Experiment gives YAl2 (Fd-3m) a formation enthalpy of -160 kJ/mol (give or take 0.026, at 298 K, by high-temperature Calvet calorimetry).
Q: What does DFT-PBE give for C15 yttrium dialuminide?
A: The formation energy per atom is -0.54 eV per atom.